Computed values

[a hybrid's calculation of manganese's light (HSE06 ΔSCF on r2SCAN+U's structure, scaled to measurement)] K4CaF6 in R-3c: emission energy Eem of Mn²⁺ = 2.01 eV
[a hybrid's calculation of manganese's light (HSE06 ΔSCF on r2SCAN+U's structure, scaled to measurement)] double perovskite Sr2MgWO6 in No. 87 (remark: relaxed in a mixed state, so perhaps too high): emission energy Eem of Mn²⁺ = 1.37 eV
[a hybrid's calculation of manganese's light (HSE06 ΔSCF on r2SCAN+U's structure, scaled to measurement)] Ca3 O8 Ta2 in No. 88: emission energy Eem of Mn²⁺ = 2.33 eV
[a hybrid's calculation of manganese's light (HSE06 ΔSCF on r2SCAN+U's structure, scaled to measurement)] Mg2 S4 Sn1 in No. 62: emission energy Eem of Mn²⁺ = 1.63 eV